Simulation summary

When a neutral Cs vacancy (site 1 of 3) in Cs4H3Br (Pmmm) (simulation box of 32 atoms) is calculated with r2SCAN, the mean outward shift of the defect site's first shell of neighbours is 0.318 Å and the largest shift of a host atom is 0.323 Å.
When SrCu2AsSb(100) surface (P4/nmm) (8.8 Å thick film) is calculated with PBEsol, the surface energy is 0.76 J/m².
When a Zn-on-Bi substitution in Bi2Al4O9 (Pbam) (1/4 substitution) is calculated with DD-r2SCANH, the theoretical widest gap near the Fermi level is 4.299 eV, the theoretical gap between filled and empty levels is 0.844 eV, the net spin moment of the cell is 1 μB and the largest spin moment on one atom is 0.166 μB.
When SrMgIrO6(11-20) surface (P312) (10.4 Å thick film) is calculated with HSE06, the theoretical smallest direct gap is 1.116 eV.
When GaAl2BP4(11-20) surface (P3m1) (5.5 Å thick film) is calculated with r2SCAN, the theoretical band gap is 0.50 eV.
When a Bi-on-Ge substitution in GeF2 (P2_12_12_1) (1/8 substitution) is calculated with LDA+U, the net spin moment of the cell is 1 μB and the largest spin moment on one atom is 0.334 μB.
When a neutral Au-on-Cu antisite defect (next to 2 Ag, 3 Au, 2 Cu and 3 Sn) in AgAu3Cu2Sn2 (Pm) (32-atom supercell, elemental reference states) is calculated with HSE06 (remark: doubtful: it includes the strain energy of another functional's geometry), the defect formation energy is -0.01 eV.
We ran HSE06 on URu2Si2(100) surface (I4/mmm) (8.2 Å thick film) (remark: not the ground state; doubtful: it includes the strain energy of another functional's geometry) and found that its surface energy is 2.48 J/m².
When Ba2Sr2Pd (P4/mmm) is calculated with r2SCAN+SOC, the density of states within about 0.4 eV of the Fermi level is 0.781 states/eV per atom.
We ran r2SCAN on a neutral N vacancy in rock-salt ZrN (Fm-3m) (32-atom cell) and found that its mean outward shift of the defect site's first shell of neighbours is 0.017 Å and its largest shift of a host atom is 0.024 Å.
When La2O(110) surface (P4/mmm) (10.2 Å thick film) is calculated with r2SCAN, the mean distance to the nearest neighbour is 2.511 Å, the distance between the film's outermost nuclei is 8.038 Å and the shortest distance between two atoms is 2.377 Å.
We ran PBEsol on YFe2AsP (Fmm2) and found that its density of states within about 0.4 eV of the Fermi level is 0.553 states/eV per atom.
We ran r2SCAN on the neutral H interstitial in NiB (C2/c) (B-rich limit, 32-atom supercell) and found that its defect formation energy is 1.32 eV.
Experiment gives bulk Ba2CdTeO6 (I4/m) a band gap of 3.3 eV (powder, diffuse reflectance). When double perovskite Ba2CdTeO6(110) surface (8.8 Å thick film) is calculated with HISS+SOC, the theoretical smallest direct gap is 3.294 eV.
We ran r2SCAN on ordered Cd0.8Zn0.2Se0.4Te0.6(010) surface (Imm2) (6.6 Å thick film) and found that its electron affinity is 3.83 eV.
When Pt3Ni5(110) surface (P4/mmm) (7.5 Å thick film) is calculated with HSE06 (remark: doubtful: it includes the strain energy of another functional's geometry), the surface energy is 1.58 J/m².
We ran PET-MAD-S 1.6 (machine-learned potential) on Rb2PdSSe (Cmc21) and found that its bulk modulus is 32 GPa.
When Mn4AuC2As (P-6m2) is calculated with MACE-MPA-0 (machine-learned potential), the energy of formation is -0.07 eV per atom.
When a Cd-on-In substitution (site 4 of 4) in In2BAs3 (P3m1) (1/16 substitution) is calculated with PBEsol (remark: doubtful), the substitution energy is 0.34 eV.
We ran mBEEF on Mo4W2Si3 (C2) and found that its reflectance at 589 nm is 54.24 %, its refractive index at 589 nm is 4.817, its extinction coefficient at 589 nm is 2.876, its refractive index at 193 nm is 1.293 and its extinction coefficient at 193 nm is 2.598.
We ran r2SCAN on TaFeIr6 (Pmma) (remark: not the ground state) and found that its density is 20.00 g/cm³, its mean distance to the nearest neighbour is 2.699 Å, its lattice constant a is 5.471 Å, its lattice constant b is 3.866 Å, its lattice constant c is 10.92 Å and its mean distance from Ta to its 12 nearest neighbours is 2.745 Å.
When Cd3S2Te(10-10) surface (P6_3mc) (3.7 Å thick film) is calculated with HISS, the theoretical band gap is 2.54 eV.
When the (110) surface of Co3Pt4Cu (P4/mmm) (3.8 Å film) is calculated with HISS (remark: doubtful: the cells may be in different spin or electronic states, so their differences needn't come from the stated change), the work function is 5.10 eV.
We ran r2SCAN on a C-on-N substitution (next to 2 Sc and 4 Y) in Y3Sc2InN6 (P2/m) (1/12 substitution) (remark: doubtful: the k-mesh, or the interpolation on it, may be too coarse) and found that its theoretical widest gap near the Fermi level is 0.323 eV.
When Ag3Cu(110) surface (P4/mmm) (8.0 Å thick film) is calculated with HSE06, the theoretical band gap is 0.00 eV.
When Ta2AlC MAX phase (P63/mmc) is calculated with optB88-vdW, the density of states within about 0.4 eV of the Fermi level is 0.333 states/eV per atom.
When Ta3B4 (Immm) is calculated with WC, the density of states within about 0.4 eV of the Fermi level is 0.272 states/eV per atom.
When Sr3RhN3 (P63/m) is calculated with r2SCAN, the volume is 19.3 Å³ per atom.
We ran HISS on ordered Ga0.25Al0.75P0.5As0.5(11-20) surface (P3m1) (9.8 Å thick film) and found that its theoretical smallest direct gap is 2.599 eV.
We ran HSE06 on Li2ReBr6 (P-31m) (remark: not the ground state) and found that its theoretical band gap is 2.50 eV.
We ran PBEsol on FeBi2F8(001) surface (C2/m) (8.8 Å thick film) and found that its largest spin moment on one atom is 3.477 μB.
When FeCr2S4(001) surface (C2/m) (10.2 Å thick film) is calculated with HSE06 (remark: doubtful: it includes the strain energy of another functional's geometry), the surface energy is -1.10 J/m².